Crystal	Symmetry	System	Functional	Remark	Result	experiment
Pb2SnGeTe4	R3m	-	DFT-HSE06	-	net spin moment 0.00 μB/atom	-
hexagonal O3 W1	P6$_3$cm, no. 185	-	DFT-HSE06	-	calculated band gap E$_g$ 3.49 eV	O3 W1 (γ, monoclinic I): band gap 2.6 eV (298 K)
rhombohedral Cd1 In1 Sb1 Te1	R3m, no. 160	-	DFT-r2SCAN	-	net spin moment 0.00 μB/atom	-
monoclinic F6 K2 O1 W1	Cm, no. 8	-	BSE on r²SCAN	-	oxygen K-edge XANES linear dichroic signal 7.70 Mb; redshift of the first oxygen K-edge peak from the conduction band onset by the Bethe-Salpeter equation 5.7 eV	-
scheelite-type SrCrO$_4$	-	-	DFT-HSE06	-	calculated band gap E$_g$ 3.85 eV	SrCrO4 (P21/c): optical gap 2.45 eV (taken as an indirect gap, at an unstated temperature, by optical absorption, on a single crystal)
tetragonal Ba4 La1 O4(001) slab	I4/m, no. 87	-	DFT-r2SCAN	-	specific surface energy 0.29 J m-2	-
hexagonal H1 Mo4 N3(10$\bar{1}$0) slab	P6$_3$/mmc, no. 194	-	DFT-PBEsol	-	work function Φ 4.66 eV	-
tetragonal Au5 Mg4 Ta2 W1	P4/mmm, no. 123	-	DFT-PBEsol	-	average volume per atom 17.2 Å³/atom	-
rhombohedral C2 Cr1 Li1 O6	R$\bar{3}$, no. 148	temperature: 300	Boltzmann equation in r²SCAN+U	without scattering by spins	average lattice thermal conductivity at room temperature (r2SCAN+U) 10.5 W/(m·K); κ$_{lat}$ along the lowest-conductivity axis (T = 300 K, BTE, r²SCAN+U) 4.30 W/(m·K); κ$_L$,max/κ$_L$,min at room temperature from the r²SCAN+U phonon BTE 3.16	-
rhombohedral ordered Hf$_{0.5}$Zr$_{0.5}$C	R$\bar{3}$m, no. 166	-	DFT-r2SCAN	-	shear modulus 183 GPa; Young's modulus (Y) 437 GPa	-
orthorhombic ordered W$_{0.8125}$Mo$_{0.1875}$	Amm2, no. 38	-	DFT-r2SCAN	-	average volume per atom 15.9 Å³/atom	-
cubic Au1 In1 Zr1	F$\bar{4}$3m, no. 216	temperature: 900, bands: hse06, carriers: holes, doping: 19	phonons at Γ and the response to a field (r²SCAN)	-	static dielectric constant used in AMSET 23.6; effective PO phonon energy ħω_PO 23 meV	-